According to DFT (r2SCAN), RePd2PtO6 (No. 65) (remark: doubtful: two programs disagree under PBEsol) has a cell length b of 10.34 Å and a Re-site bond length averaged over the 4 nearest neighbours of 1.986 Å.
According to SevenNet-0 (machine-learned potential), CsRb2AsF6 (No. 146) has an elastic modulus C44 of 11.87 GPa, a Poisson's ratio (Voigt–Reuss–Hill average) of 0.350, a longitudinal acoustic velocity (polycrystalline average) of 3.111 km/s, a v_t (polycrystal) of 1.492 km/s and a Debye temperature Θ_D from the average sound velocity of 179.2 K.
At the DFT-PBEsol level, Pt2Cu2Al (I4/mmm) shows an average volume per atom of 13.2 Å³ per atom.
At the DFT-PBEsol level, β-cristobalite SiO2 (I-42d) shows an average volume per atom of 15.3 Å³ per atom. Measurements on SiO2 (P3121) find a volume of 12.58 Å³/atom (diffraction).
According to DFT-PBEsol, CoPdNi4 (No. 65) (+0.75% (001) biaxial strain) has an average volume per atom of 11.2 Å³ per atom.
At the r2SCAN+D3(BJ) level, HfV2S4Se2 (No. 164) shows an average volume per atom of 20.2 Å³ per atom.
According to DFT (LDA), alpha-Sn (No. 227) (-2.4% (001) biaxial strain) has an average volume per atom of 33.2 Å³ per atom. Experiment gives unstrained Sn (Fd-3m) a volume of 34.19 Å³/atom (diffraction).
According to hybrid DFT (HSE06), TaSn (No. 191) (remark: doubtful: it includes the strain energy of another functional's geometry) has a ΔE_f of -0.02 eV/atom.
At the DFT-PBEsol level, BaFeRhP2 (No. 119) shows a density of states N(E) averaged over approximately E_F ± 0.2 eV of 0.443 states/eV per atom, an arithmetic mean of the Voigt and Reuss shear moduli of 59.32 GPa, an isotropic Young's modulus in the Voigt–Reuss–Hill (VRH) scheme of 148.4 GPa, an elastic modulus C11 of 208.6 GPa, an elastic modulus C12 of 77.50 GPa and an elastic modulus C13 of 57.22 GPa.
At the DFT-PBEsol level, Pb2LaNbO6 (No. 87) shows a direction-averaged hole mass m_h (harmonic mean) of 0.645 m_e.
At the vdW-DF-cx level, Ba2AlTaO6 (No. 225) (pressure: 15 GPa) shows an average volume per atom of 11.8 Å³ per atom.
At the GAM level, Sr4NiPtCu2P4 (No. 44) shows a ΔE_f of -0.53 eV/atom.
According to r2SCANh, ordered Ba0.5Ca0.5AgTeF (No. 99) (with the lattice vectors of BaSrAg2Te2F2) has a theoretical E_gap of 2.23 eV.
According to DFT-PBEsol, YSc4AlN6 (P-3m1) has a ΔE_f of -1.86 eV/atom.
According to G0W0+BSE, monoclinic ZnWO4 (+2.4% strain applied along the [001] axis) has a binding energy E_bind of the lowest momentum-direct exciton of 0.413 eV, a lowest bright exciton energy of 4.486 eV and a BSE refractive index at 589 nm of 2.298. In the lab, unstrained ZnWO4 (P2/c) shows a refractive index of 2.19 (single crystal, at 633 nm).
According to hybrid DFT (HSE06), Ta2V3Ni (No. 166) has a theoretical E_gap of 0.00 eV.